Calculated properties

According to GW (G₀W₀@PBEsol), AlBN2 in P3m1 (-4.5% biaxial strain in the (0001) plane) has a theoretical minimum direct energy gap of 6.357 eV.

According to PET-OMAD-S (machine-learned potential), Cd3ZnS4 in P3m1 (-2.4% biaxial strain in the (0001) plane) has a strain energy of 8.641 meV per atom and a mean biaxial stress (tension positive) of -2.501 GPa.

At the PBEsol level, Ti4CN in I-4m2 (-0.5% biaxial strain in the (001) plane) shows a lattice strain Δd/d0 of the (001) planes of 0.278 %.

At the PBEsol level, beta-SiC (+2% biaxial strain in the (001) plane) shows a mean atomic volume of 11 Å3/atom. Experimentally, unstrained SiC (F-43m) has a volume of 10.35 Å³/atom (diffraction).

At the r²SCAN level, In in I-43d (-3% biaxial strain in the (001) plane) shows a mean atomic volume of 26 Å3/atom. Experiment gives unstrained In (I4/mmm) a volume of 25.49 Å³/atom (diffraction).

According to PBE, WGeSi in Cm has a mean atomic volume of 15 Å3/atom.

According to PBEsol, Ba5OSe4 in I4/mmm has a formation energy per atom of -2.0 eV/atom.

At the PBE0@PBE level, Ga3AlN4 in Pm (-2% biaxial strain in the (001) plane) shows a theoretical minimum direct energy gap of 4.307 eV. Experimentally, Ga3AlN4 (alloy, P63mc) has a band gap of 3.95 eV (film, 106 nm, 300 K, spectroscopic ellipsometry).

At the PBE+U level, CrMoO5 in P4/n shows a lattice parameter a of 6.904 Å and a c lattice constant of 3.738 Å.

According to WC, Cs4WTeO6 in P3 has a theoretical bandgap energy of 2.2 eV.

According to PBEsol, MgBi2O5 in Cmcm (at 3 GPa) has a mean atomic volume of 15 Å3/atom.

According to CHGNet 0.3.0 (machine-learned potential), ZnFeNiO4 in Imma (-0.5% biaxial strain in the (100) plane) has a mean atomic volume of 11 Å3/atom.

At the LDA level, PdPt2Co3O6 in C2/m (at 4 GPa) shows an average DOS within approximately ±0.4 eV of the Fermi level of 0.307 states/eV per atom.

At the PBE level, RuPdSi4 in R-3m (-1% biaxial strain in the (0001) plane) shows an average DOS within approximately ±0.4 eV of the Fermi level of 0.340 states/eV per atom, a strain energy of 1.888 meV per atom and a mean biaxial stress (tension positive) of -1.908 GPa.

According to PBE, Heusler Ni2MgIn in Fm-3m has a formation energy per atom of -0.1 eV/atom.

According to HSE06@PBE, Al2Ga6Te3Se3S2 in Pm (at 6 GPa) has a theoretical minimum direct energy gap of 1.167 eV.

According to MACE-MPA-0 (machine-learned potential), monoclinic Cr3Se4 (-2% uniaxial strain along [010]) has a mean atomic volume of 20 Å3/atom.

At the HSE06@PBE level, a 2D sheet of Bi2Se3 shows an electron affinity χ of 4.3 eV.

At the LDA level, face-centered cubic Ti shows a B0 of 126 GPa. Measurements on Ti (P63/mmc) find a bulk modulus of 108 GPa (polycrystal, 293 K).

According to PBE, Ge7Si in P3m1 (+2% biaxial strain in the (0001) plane) has a theoretical bandgap energy of 0.0 eV.

At the PBEsol level, Fe2PtPdNi4 in Amm2 (-1.5% uniaxial strain along [001]) shows an average DOS within approximately ±0.2 eV of the Fermi level of 0.836 states/eV per atom, a spin polarization near the Fermi level of -61.60 %, a highest spin magnetic moment among all atomic sites of 2.951 μB, a strain energy of 1.389 meV per atom and a uniaxial stress (+ tensile, − compressive) of -2.436 GPa.

At the PBEsol+D3(BJ) level, 2H-SnS2 shows a lowest ω_opt(Γ) (< 0 if imaginary) of 211.7 cm-1.

At the LDA level, HfWN in Cm (on the lattice of TiWN) shows a theoretical bandgap energy of 0.0 eV.

At the r²SCAN level, Ca4Cr7O16 in Fmm2 shows a highest spin magnetic moment among all atomic sites of 2.740 μB.

At the PET-OMat-S (machine-learned potential) level, Li2AgCd in F-43m shows a formation energy per atom of -0.2 eV/atom.

At the PW91 level, a 2D sheet of BiSbSeTe2 (+4.5% uniaxial strain in its plane, at right angles to a shortest lattice vector) shows a harmonic mean of the directional hole effective masses of 0.470 m_e.

At the PBE+D3(BJ) level, MoVS4 in P-6m2 (+2% biaxial strain in the (0001) plane) shows a lattice strain Δd/d0 of the (0001) planes of -0.664 %.

At the PBEsol level, zinc-blende CuBr (+2% biaxial strain in the (001) plane) (remark: without LO-TO splitting) shows a highest optical phonon frequency at Γ of 144 cm-1. In the lab, unstrained CuBr (F-43m) shows a highest zone-centre phonon of 135 cm⁻¹ (77 K, inelastic neutron scattering).

According to PBEsol+U, BeZn2SSe2 in P3m1 has a mean high-frequency relative permittivity of 6.324, an orientationally averaged refractive index in the long-wavelength limit of 2.515 and a birefringence Δn (ne − no) of 0.001.

At the PET-OMat-S (machine-learned potential) level, Sb4Bi3I3 in C2/m (remark: without LO-TO splitting) shows a highest optical phonon frequency at Γ of 144 cm-1.

According to PET-OMAD-S (machine-learned potential), CO2 in C2221 has a mean atomic volume of 8 Å3/atom. In the lab, CO2 (Pa-3) shows a volume of 14.82 Å³/atom (150 K, diffraction).

At the Stillinger-Weber (force field) level, a 2D sheet of WMoTe4 (+6% uniaxial strain along a shortest lattice vector) shows a strain energy of 31.38 meV per atom and a 2D uniaxial stress σ (positive in tension) of 4.399 N/m.